When Cs2TlBiCl6 (space group #225) is calculated with r2SCAN+rVV10, the volume is 36.2 Å³/atom.
When Tl5SbO4 (space group #10) is calculated with optB86b-vdW, the net magnetic moment is 0.00 μB/atom.
When TiMoP (space group P-62m) is calculated with PBEsol, quasi-harmonic to first order, the mean linear thermal expansion at 300 K by PBEsol is 7.0 10⁻⁶/K, the mean linear thermal expansion from 300 to 1000 K by PBEsol is 7.8 10⁻⁶/K and the mean Grüneisen parameter at 300 K by PBEsol is 1.78.
We ran PBEsol on Zr3NiIr2Bi3 (space group #44) and found that its density is 11.61 g/cm³ and its states at Fermi level is 0.49 per eV per atom.
We ran r²SCAN on LiMgPdAl (space group P4/nmm) and found that its volume is 15.3 Å³/atom.
When Li2PdAs (space group #216) is calculated with r2SCAN with the coupling to phonons, the Sommerfeld coefficient γ in r2SCAN is 5.67 mJ/(mol K²).
We ran r2SCAN+rVV10 on ThRhBi (space group P63mc) and found that its net magnetic moment is 0.00 μB/atom.
We ran r2SCAN+rVV10 on NaZnP (space group #198) and found that its net magnetic moment is 0.00 μB/atom.
We ran PBEsol on Mg2Cu2GeSi (space group #99) and found that its resistivity at 300 K of a square wire 8 nm wide is 17.9 μΩ cm.
When LiTmO2 (space group #14) is calculated with r²SCAN, the density is 7.11 g/cm³ and the energy above competing phases is 9 meV/atom.
When KIO2F2 (space group #29) is calculated with r2SCAN+rVV10, the density is 3.91 g/cm³, the energy above competing phases is 11 meV/atom and the cohesive energy is 3.23 eV/atom.
We ran r2SCAN+rVV10 on NaPr2Br6 (space group P-3) (remark: 4f moments left out) and found that its largest atomic moment is 0.08 μB, its magnetisation is 0.02 T and its size of the spin polarisation at Fermi level is 0.0 %.
When CuAu-ordered GaAlAs2 is calculated with HSE06, the calculated band gap is 1.79 eV.
We ran r2SCAN+rVV10 on NaScF3 (space group #63) and found that its largest atomic moment is 0.35 μB, its magnetisation is 0.00 T and its lead of parallel spins over the best other order is -125 meV per magnetic atom.
We ran r2SCAN+rVV10 on PbTmBiS4 (space group #62) and found that its volume is 24.6 Å³/atom.
We ran r2SCAN+rVV10 on In2IBr (space group #123) and found that its net magnetic moment is 0.00 μB/atom.
We ran r²SCAN on NbBeZnB2 (space group I-4m2) and found that its net magnetic moment is 0.00 μB/atom.
We ran r2SCAN+rVV10 on BaMgSbF (space group #129) and found that its volume is 25.6 Å³/atom.
We ran r2SCAN, from the Fermi surface on SrPdP (space group #198) and found that its mean plasma frequency is 1.20 eV.
When NaSi3BO8 (space group C2) (element: Na) is calculated with a learned potential, harmonic, on a structure that the potential relaxed and DFT didn't, the lowest optical phonon at Γ (negative if imaginary) by a learned potential is 35 cm⁻¹, the highest phonon at Γ without the LO shift by a learned potential is 1168 cm⁻¹, the lowest phonon among the waves that double the cell (negative if imaginary) by a learned potential is 37 cm⁻¹, the most imaginary phonon (negative, or 0 if there is none) by a learned potential is 0 cm⁻¹, the top of the phonon spectrum by a learned potential is 1231 cm⁻¹ and the mean phonon frequency by a learned potential is 567 cm⁻¹.
We ran r²SCAN on ZrV2O6Br2 (space group #147) and found that its volume is 26.6 Å³/atom.
When BiSI (space group #62) is calculated with rev-vdW-DF2, the volume is 34.0 Å³/atom. Experiment gives BiSI (Pnma) a volume of 29.62 Å³/atom (diffraction).
We ran r²SCAN on ThIrSe (space group #129) and found that its net magnetic moment is 0.00 μB/atom.
We ran HSE06 on KSnTaS5 (space group P1) and found that its calculated least direct gap is 2.30 eV and its calculated band gap with spin-orbit coupling is 2.26 eV.